compound, space group, expt., method, result
Co2MnSiO6, P2/c, -, r2SCAN+U, largest local moment 2.89 μ_B; magnetisation μ_0M 0.33 T; ferromagnetic stabilization energy relative to the lowest competing magnetic order -18 meV per magnetic atom
AgBSe₃Zn, Pna2₁, -, r2SCAN+rVV10, formation energy from the elements -0.35 eV atom⁻¹
spinel CoCr₂O₄, -, volume = 10.34 Å³/atom (diffraction), r2SCAN meta-GGA, V/N 10.3 Å3/atom
Mo₃N₄V, P6̄m2, -, r2SCAN meta-GGA, K_0 366 GPa
Te₃YZr₂, I4/mmm, -, r2SCAN+rVV10, crystallographic density D_x 6.52 g/cm³; formation energy with respect to competing phases 279 meV atom⁻¹; cohesive energy per atom 4.95 eV atom⁻¹; total density of states (TDOS) at E_F 0.66 per eV per atom
Cu₃Na₂O₄, C2/m, -, HSE06 hybrid DFT, largest local moment 0.69 μ_B; magnetisation μ_0M 0.00 T; ferromagnetic stabilization energy relative to the lowest competing magnetic order -14 meV per magnetic atom
GeO₆Tc₂, Pbcn, -, HSE06 hybrid DFT, V/N 10.2 Å3/atom
K₂Te₃Ti, Cmc2₁, -, r2SCANh, formation energy from the elements -1.12 eV atom⁻¹
FeO₂Tl, P2₁, -, r2SCAN+U, formation energy from the elements -1.30 eV atom⁻¹
VZn₂(101̄1) surface, P6/mmm, -, r2SCAN+D4, surface energy 1.68 J m⁻²
LiNO₃, P6₃22, -, HSE06 hybrid DFT, calculated band-gap energy 4.06 eV
Hf₃O, R3̄c, -, r2SCAN meta-GGA, V/N 17.1 Å3/atom
As₄BiCd₄Tl, P2/m, -, r2SCAN+rVV10, calculated band-gap energy 0.00 eV
Cr2Zn, I4/mmm, -, r2SCAN meta-GGA, largest local moment 2.75 μ_B; magnetisation μ_0M 0.00 T; ferromagnetic stabilization energy relative to the lowest competing magnetic order -459.6 meV per magnetic atom
F₅PZn₄, P31m, -, r2SCAN+rVV10, calculated minimum direct band gap 3.03 eV
MgV2Se4, P2/c, -, r2SCAN+rVV10, formation energy from the elements -1.10 eV atom⁻¹